DFT results

According to HSE, Pd10ZnCd (C2/m) has a density of states within about 0.4 eV of the Fermi level of 0.801 states/eV per atom.
At the r²SCAN level, Ga2Al2N3As (Cmm2) shows a volume of 13.4 Å³ per atom.
At the SevenNet-l3i5 (machine-learned potential) level, WMoIrNi (Pmmm) shows a formation energy of -0.17 eV per atom.
At the GGA-PBEsol level, Sr2FeO2F2 (I4/mmm) ([110] axis strained uniaxially by -2.4%) shows a lowest optical phonon at the zone centre (negative if imaginary) of 120.2 cm⁻¹.
According to SevenNet-0+D3(BJ) (machine-learned potential), YLuPBiO8 (I-4m2) has a volume of 13.7 Å³ per atom.
At the CHGNet 0.3.0 (machine-learned potential) level, AlBN2 (R3m) shows a volume of 8.2 Å³ per atom.
At the r²SCAN level, Ca2PtGaO6 (R-3) (P = 12 GPa) shows a density of states within about 0.2 eV of the Fermi level of 0.492 states/eV per atom.
According to r2SCAN-L, Fr2RhF5 (P4/mmm) (-3% (001) biaxial strain, out-of-plane dimension fixed) has a net magnetic moment of 0.00 μB per atom.
At the PET-OMAD-S (machine-learned potential) level, Ba3SrN4Cl2 (P1) shows a bulk modulus of 40 GPa.
According to rVV10, VZr2Se3S3 (P1) has an energy of mixing from VZr2S6 and VZr2Se6 in the P-31m structure of 0.379 meV/atom and a Poisson's ratio (Hill average) of 0.255.
At the r2SCAN+D3(BJ) level, Ga4BiSb3 (I4mm) (remark: doubtful: it relaxed to a cell whose proportions differ from the given one's by over 8%) shows a density of states within about 0.2 eV of the Fermi level of 0.272 states/eV per atom, a shear modulus (Hill average) of 9.49 GPa, a Young's modulus (Hill average) of 25.88 GPa, an elastic constant C11 of 62.33 GPa, an elastic constant C12 of 31.50 GPa and an elastic constant C13 of 27.25 GPa.
According to PBEsol+DMFT, ZrTi2NbN4 (P4/mmm) has a calculated band gap of 0.00 eV.
At the vdW-DF-C09 level, RbLiHgF6 (P312) shows a volume of 17.1 Å³ per atom.
At the r²SCAN level, RhSb (P6_3/mmc) shows a volume of 19.2 Å³ per atom. Measurements on RhSb (Pnma) find a volume of 18.26 Å³/atom (diffraction).
According to GGA-PBEsol, CaSnSe2 (P4/mmm) has a shear modulus (Hill average) of 29.46 GPa, a Young's modulus (Hill average) of 74.88 GPa, an elastic constant C11 of 95.81 GPa, an elastic constant C12 of 50.50 GPa, an elastic constant C13 of 16.29 GPa and an elastic constant C33 of 132.5 GPa.
At the r²SCAN level, Rh4As4Te3S (Cm) (at the lattice parameters of Rh4As4Se3S) shows a mean distance to the nearest neighbour of 2.410 Å and a mean distance from the Te site to its 4 nearest neighbours of 2.531 Å.
At the GGA-PBEsol level, Al5P4As (Imm2) (remark: doubtful) shows a static dielectric constant of 10.7.
At the MEAM (force field) level, MoPt (Pmma) (-2.4% biaxial strain in the (010) plane, other dimensions held) shows an energy relative to the unstrained cell of 34.62 meV/atom and a mean in-plane stress, positive in tension of -16.70 GPa.
According to HISS+SOC, 2H-tungsten ditelluride has a calculated smallest direct gap of 1.034 eV.
According to r²SCAN, SrSnSeTe (Pmm2) has a formation energy of -1.22 eV per atom.
According to r2SCAN+D3(BJ), Cu2ZnGeTe4 (I-4) has a formation energy of -0.20 eV per atom.
According to r²SCAN, Hg4S3Se (I4/mmm) (on the lattice of Cd4S3Se) (remark: without LO-TO splitting) has a highest zone-center phonon frequency of 249 cm⁻¹.
At the HSE level, Zr2TiHfO8 (C222) (remark: doubtful: it includes the strain energy of another functional's geometry) shows a formation energy of -3.48 eV per atom.
According to r2SCAN+SOC, LaPtSi (I41md) has a density of states within about 0.2 eV of the Fermi level of 0.596 states/eV per atom.